Simulation summary

In the lab, unstrained SiO2 (P213) shows a volume of 15.29 Å³/atom (diffraction). We ran PET-OMat-S+D3(BJ) (machine-learned potential) on cubic silicon(IV) oxide (SiO<sub>2</sub>) (space group P2<sub>1</sub>3) (+1.2% uniaxial strain parallel to [110]) and found that its volume per atom is 14.1 Å3/atom. We ran rev-vdW-DF2 on trigonal TiMoSTe<sub>3</sub> (space group P3m1) (-2.25% axial strain along [0001] at fixed cross-section) and found that its average nearest-neighbor distance is 2.643 Å, its smallest first-neighbour distance of sulfur is 2.417 Å and its largest S–ligand distance in the first coordination shell is 2.417 Å. Experiment gives unstrained Rb2TeCl6 (Fm-3m) a highest zone-centre phonon of 300 cm⁻¹ (powder, Raman). We ran GGA-PBE on vacancy-ordered double perovskite rubidium hexachlorotellurate(IV) (-3.6% (001) biaxial strain, out-of-plane dimension fixed) (remark: without LO-TO splitting) and found that its highest Γ-point phonon frequency is 286 cm^-1. We ran GGA-PBE on ReO3-type tungstia and found that its Voigt–Reuss–Hill shear modulus is 126.8 GPa, its aggregate Young's modulus Y (VRH) is 321.9 GPa, its c<sub>11</sub> is 609.7 GPa, its c<sub>12</sub> is 43.32 GPa and its c<sub>44</sub> is 69.06 GPa. We ran r²SCAN on trigonal In<sub>2</sub>AlSb<sub>3</sub> (space group P3m1) (remark: without LO-TO splitting) and found that its highest Γ-point phonon frequency is 311 cm^-1. We ran MACE-MPA-0 (machine-learned potential) on Cs6OCl4 (space group R-3c) (-1% biaxial strain in the (0001) plane) and found that its strain energy per atom is 0.616 meV per atom and its mean in-plane stress σ<sub>∥</sub> (positive = tensile) is -0.243 GPa. We ran GGA-PBEsol on monoclinic ScGaAl<sub>2</sub>N<sub>4</sub> (space group Cm) (-3% uniaxial strain parallel to [010]) and found that its CBM effective mass is 0.29 mₑ. When rhombohedral AlBN<sub>2</sub> (space group R3m) is calculated with r²SCAN, the CBM effective mass is 0.42 mₑ. We ran SCAN on hexagonal Pd<sub>2</sub>Ge (space group P6<sub>3</sub>/mmc) (under 6 GPa) and found that its average DOS within approximately ±0.2 eV of the Fermi level is 0.470 states/eV per atom. We ran WC on MnPtNi6 (space group P4/mmm) and found that its average DOS within approximately ±0.2 eV of the Fermi level is 1.437 states/eV per atom, its spin polarization near the Fermi level is -52.05 % and its largest local spin magnetic moment μ<sub>spin</sub> is 3.389 μB. In experiments on CsAuI3 (I4/mmm), the band gap is 1.06 eV (powder, optical absorption edge). When tetragonal CsAuI<sub>3</sub> (space group I4/mmm) is calculated with HSE06@PBE, the theoretical direct gap E<sub>g</sub>,dir is 1.211 eV. When orthorhombic SnSi<sub>3</sub>C<sub>2</sub>Ge<sub>2</sub> (space group Cmm2) (under 7.5 GPa) is calculated with GGA-PBEsol, the volume per atom is 15.3 Å3/atom.